DFT results

Within GGA-PBEsol, wurtzite HgSe (P63mc) is found to have a lowest zone-center optical phonon frequency (negative if imaginary) of 20.29 cm^-1.

Within rVV10, monoclinic CuC5N3H4S (P21) (at 4 GPa) is found to have a computed E_g^dir of 1.119 eV.

Within r²SCAN, LaAgSb2 (P4/nmm) (-2.4% biaxial strain in the (100) plane) is found to have a c of 10.79 Å, a density of 7.821 g/cc, an average nearest-neighbor distance of 3.011 Å, a minimum distance from Sb to its nearest neighbors of 2.840 Å, a d_max from Sb to its first coordination shell of 3.410 Å and a lattice strain perpendicular to the (100) planes of 1.840 %. Measurements on unstrained LaAgSb2 (tetragonal high-temperature phase, P4/nmm) find a = 4.39, c = 10.84 Å.

A sheet of Bi4Se3Te3 was studied in HSE (remark: doubtful), where its E_vac − E_VBM equals 5.83 eV.